DFT results

| crystal | space group | system | lab value | functional | remark | volume [Å³/atom] |
|---|---|---|---|---|---|---|
| In₃RhPd₂ | P3̄m1 | - | - | HSE12s | - | 17 |
| nitrogen | P6₃/mmc | +3% uniaxial strain along [11-20] | - | rev-vdW-DF2 | doubtful: two programs disagree under rev-vdW-DF2 | 22 |
| InAl7N5P3 | Pm | - | - | TM | - | 14 |
| ordered MgSe₀.₅S₀.₅ | P4̄m2 | 4 + 4 superlattice | - | LAK | - | 25 |
| ZnBa₂AsSb | P2₁/m | - | - | MACE-MPA-0 (machine-learned potential) | - | 36 |
| TiMo6 | R-3m | - | - | HSE06 | - | 15 |
| beta-diniobium carbide | P3̄1m | - | - | r²SCAN | - | 14 |
| Cu₂GeCl₆ | R3̄ | - | - | PET-OMat-S+D3(BJ) (machine-learned potential) | - | 21 |
| ZnSiN2 | P3m1 | +0.75% uniaxial strain along [11-20] | - | r²SCAN | - | 11 |
| AlGa₂N₂As | P3m1 | - | - | PBEsol | - | 14 |
| cupric oxide | P4₂/mmc | -1.2% uniaxial strain along [001] | unstrained CuO (C2/c): volume 10.13 Å³/atom (diffraction) | r²SCAN | - | 11 |
| B3N2P | R32 | - | - | GFN1-xTB (tight binding) | - | 12 |